First-principles data

According to vdW-DF-C09, MgZn2O3 (Cm) has a heat of formation of -2.05 eV atom⁻¹.
According to GFN1-xTB (tight binding), Ti5NbC3N3 (Cm) (-1.6% uniaxial strain along [100]) has a strain energy per atom of 2.365 meV/atom and a uniaxial stress σ (positive in tension) of -5.358 GPa.
According to rev-vdW-DF2, TiNbN2 (I41/amd) has an electronic density of states near the Fermi level (within about 0.2 eV) of 0.459 states/eV per atom and a structural energy difference relative to the Pmm2 form of -113.8 meV/atom.
At the GGA-PBEsol level, InAl3PAs3 (Pm) (-0.8% uniaxial strain along [001]) shows a calculated E_g (direct) of 1.212 eV.
As measured, unstrained InP (F-43m) has a volume of 25.41 Å³/atom (diffraction). At the PET-OMat-S (machine-learned potential) level, wurtzite indium monophosphide (P63mc) (+2.4% uniaxial strain along [0001]) shows an atomic volume of 26.8 A^3/atom.
At the SevenNet-l3i5 (machine-learned potential) level, LaGa3B4O12 (R32) shows an arithmetic mean of the Voigt and Reuss shear moduli of 53.41 GPa, a Hill Young's modulus E_H of 144.5 GPa, an elastic constant C11 of 295.9 GPa, an elastic constant C12 of 190.9 GPa, an elastic constant C13 of 94.93 GPa and an elastic constant C33 of 194.3 GPa.
According to GGA-PBEsol, CoRu3GeSi3 (Pm) (on the lattice of CoPt3GeSi3) has an electronic density of states near the Fermi level (within about 0.2 eV) of 0.900 states/eV per atom.
At the GGA-PBE level, Ge5Sn3 (P3m1) (-3% biaxial strain in the (11-20) plane) shows an atomic volume of 27.3 A^3/atom.
At the GGA-PBE level, PtNi7Si4 (Pmm2) shows an electronic density of states near the Fermi level (within about 0.4 eV) of 0.531 states/eV per atom.
At the PBE+D3(BJ) level, TiZrTaNbS8 (P2/m) (on the lattice of HfZrTaNbS8) shows an average nearest-neighbor distance ⟨d_NN⟩ of 2.470 Å and an average Ti-site bond length (6 nearest neighbors) of 2.453 Å.
According to RPBE, Si3P4 (P63/m) has an atomic volume of 22.1 A^3/atom.
According to PBE0@PBE, Hf2Si2SO7 (Cm) has a calculated bandgap energy of 5.67 eV.